Computed values

formula  space group  system  theory  remark  result  lab value
Te  C2/m, no. 12  -  LDA  -  mean carrier speed at the Fermi energy 7.562 10⁵ m/s  -
ordered Zr0.5Ti0.5O2  Pmn2_1, no. 31  (001)-plane biaxial strain: +1%  PET-MAD-S 1.6 (machine-learned potential)  -  strain energy Es 1.095 meV per atom; half-trace of the in-plane stress tensor (compression negative) 0.935 GPa  -
ordered PbTi0.5Hf0.5O3  Pmm2, no. 25  (001)-plane biaxial strain: -3%  GGA-PBE  doubtful  direction-averaged hole mass mh (harmonic mean) 0.454 mₑ  -
RuAgCu  Imm2  at 3 GPa  LDA  -  density of states within about 0.2 eV of the Fermi energy 1.138 states/eV per atom; mean carrier speed at the Fermi energy 3.354 10⁵ m/s  -
IrRu  P4/mmm, no. 123  shear strain of +2.25% between the [001] and [110] directions  revPBE  -  density of states within about 0.2 eV of the Fermi energy 0.960 states/eV per atom; mean carrier speed at the Fermi energy 6.567 10⁵ m/s; strain energy Es 5.881 meV per atom; shear stress 5.885 GPa  -
Pt3SSe3Te2  P3m1, no. 156  -  r²SCAN  doubtful  density of states within about 0.2 eV of the Fermi energy 0.259 states/eV per atom  -
Sc2SeTe2  -  two-dimensional structure, in-plane uniaxial ε = +1%, ⊥ shortest lattice translation  HSE06  -  computed VBM–CBM gap 1.45 eV  -
ordered Mg0.75Cd0.25F2  Pm-3m, no. 221  -  HSE06@PBE  -  computed VBM–CBM gap 6.66 eV  -
W3CrCN3  P3m1, no. 156  -  GGA-PBEsol  -  heat of formation -0.36 eV per atom  -
ordered Ba0.5Sr0.5HfS3  P-6m2, no. 187  -  SevenNet-l3i5 (machine-learned potential)  -  softest optical mode frequency at q = 0 (negative if unstable) -95.47 cm⁻¹  -
GaIn2P2As  Imm2, no. 44  (001)-plane biaxial strain: -0.75%  PBE+D3  -  strain energy Es 0.811 meV per atom; half-trace of the in-plane stress tensor (compression negative) -0.694 GPa  -
LaCa2SiP  P4mm, no. 99  -  r²SCAN  -  heat of formation -0.51 eV per atom  -
GeBi2Te4  -  two-dimensional structure, in-plane uniaxial ε = -1%, ⊥ shortest lattice translation  GGA-PBE  doubtful  E_vac − E_CBM 4.26 eV  -
ordered Hf0.5Zr1.5MoN3  P-3m1, no. 164  (11-20)-plane biaxial strain: +0.5%  GGA-PBEsol  -  volume per atom 11.3 Å³ per atom  -
ordered Ge0.5Si0.5O2  Cmmm, no. 65  (001)-plane biaxial strain: +1.5%  GW (G₀W₀@PBE)  -  computed VBM–CBM gap 4.73 eV  -
Nb5Si3  P6_3/mcm, no. 193  under 2 GPa pressure  PET-OMAD-S (machine-learned potential)  -  volume per atom 15.8 Å³ per atom  Nb5Si3 (I4/mcm) at ambient pressure: volume = 16.03 Å³/atom (diffraction)